Within revPBE, YAu2 (I4/mmm) is found to have a volume of 22 Å³/atom.
Within B3LYP, Cr2O3 (R-3c) (remark: the highest polar mode's) is found to have a TO phonon at Γ of 594 cm⁻¹.
Ba4B11O20F (Cmc21) was studied in B3LYP, where its calculated band gap equals 6.8 eV.
fcc Ca was studied in r2SCAN, where its net magnetic moment equals 0.0 μB/atom.
Within HSEsol, Nb2CAs MAX phase (remark: without LO-TO splitting) is found to have a highest zone-center phonon frequency of 646 cm-1.
Within RPBE, PbF2 (Fm-3m) is found to have a bulk modulus of 57 GPa. In experiments on it, the bulk modulus is 60.17 GPa (fluorite, single crystal, 298 K, adiabatic, resonance).
Within HSE06+D3, cubic BaSnO3 (Pm-3m) is found to have a Debye temperature of 530 K. In experiments on BaSnO3 (Pm-3m), the Debye temperature is 522 K (ceramic, from elastic constants, 95% dense, ultrasonic pulse-echo).
Within B3LYP, BaLa2In2S7 (Pbam) is found to have a volume of 26 Å³/atom.
Within PBE, rhombohedral Bi2Se3 (R-3m) is found to have a bulk modulus of 11 GPa. When it is measured, the bulk modulus is 32.9 GPa (powder, equation-of-state fit).
Within BEEF-vdW, rutile FeF2 is found to have a volume of 13 Å³/atom. In the lab, FeF2 (P42/mnm) shows a volume of 12.17 Å³/atom (diffraction).
half-Heusler HfPdSn was studied in BLYP, where its formation energy equals -0.6 eV/atom.
defect chalcopyrite ZnGa2Se4 (I-4) was studied in r2SCAN, where its cohesive energy equals 3.24 eV per atom.
Within HSE06, rock-salt LiF is found to have a static dielectric constant of 10. When LiF (Fm-3m) is measured, the static permittivity is 8.9 (table mostly at 300 K).
Within PBEsol, B20 FeGe (P213) is found to have a net magnetic moment of 0.5 μB/atom. When it is measured, the saturation moment per atom is 0.5 μB (B20, bulk, field-saturated helimagnet).
Within SCAN, bcc Ta is found to have a lattice constant a of 3.272 Å. Experiment gives Ta (Im-3m) a = 3.296 Å (bcc, 293 K).
zinc-blende GaSb (F-43m) was studied in revPBE+D3, where its formation energy equals -0.1 eV/atom. As measured, it has a formation enthalpy of -41.8 kJ/mol (298 K).
NbS2Cl2 (C2/m) was studied in optB88-vdW, where its lattice constant a equals 6.284 Å, its lattice constant b equals 11.178 Å, its lattice constant c equals 6.682 Å and its cell angle β equals 111.12 degrees. In the lab, it shows a = 6.278, b = 11.091, c = 6.693 Å (crystal structure determination, on the paper's own axes).
spinel CdCr2S4 was studied in r²SCAN, with HSE06's ε∞ (remark: with the DFT code's ε∞), where its static dielectric constant equals 10. Experiment gives CdCr2S4 (Fd-3m) a static permittivity of 9.66 (spinel, 79 K).
vacancy-ordered double perovskite Cs2SnBr6 (Fm-3m) (on the r2SCAN+rVV10 structure) was studied in DD-r²SCANH with spin-orbit coupling, where its calculated band gap equals 3.5 eV.
NaGe3P3 (Pmc21) (single point on the r2SCAN geometry) was studied in PBEsol-1/2, where its calculated least direct gap equals 1.70 eV.
mullite-type BiMn2O5 was studied in r²SCAN0, where its calculated least direct gap equals 3.88 eV. Experiment gives it a band gap of 1.2 eV (approximate value).
A-type La2O3 was studied in HSE06+D3, Reuss's bound, as under hydrostatic pressure, where its bulk modulus equals 123 GPa. In experiments on it, the bulk modulus is 113 GPa (A-type hexagonal).
Within HSE06+D3, phenakite-type Li2MoO4 is found to have a Debye temperature of 345 K.
zinc-blende InP (F-43m) was studied in HSE06, where its elastic constant C33 equals 101 GPa, its elastic constant C44 equals 47.4 GPa and its elastic constant C66 equals 47.4 GPa. When it is measured, the C44 is 45.6 GPa.